Simulation summary

1. GeSb2S2Te2 (space group No. 119): PET-OMat-S (machine-learned potential) energy of formation -0.01 eV/atom
2. TaSiC2 (space group No. 186): DFT-LDA volume 11.9 Å³/atom
3. ScInAl2O6 (space group No. 146): WC (remark: doubtful: it includes the strain energy of another functional's geometry) energy of formation -2.99 eV/atom
4. CaAg2GeO4 (space group No. 121), uniaxially strained by +0.8% along [100]: DFT-LDA volume 14.6 Å³/atom
5. high quartz (SiO2), uniaxially strained by +0.75% along [1-100]: PET-OMAD-S (machine-learned potential) volume 13.9 Å³/atom; vs measured: unstrained SiO2 (P6222): volume 13.23 Å³/atom (diffraction)
6. Pb2HfNbO6 (space group No. 123), uniaxially strained by -2% along [100]: DFT-LDA computed band gap 0.00 eV
7. cubic Laves phase HfMo2, uniaxially strained by -0.5% along [110]: DFT (PBEsol) volume 17.5 Å³/atom; vs measured: unstrained HfMo2 (Fd-3m): volume 17.90 Å³/atom (diffraction)
8. EuOs4Sb12 (space group No. 204), uniaxially strained by +2% along [111]: CHGNet 0.3.0 (machine-learned potential) energy relative to the unstrained cell -0.023 meV/atom, uniaxial stress, positive in tension -0.054 GPa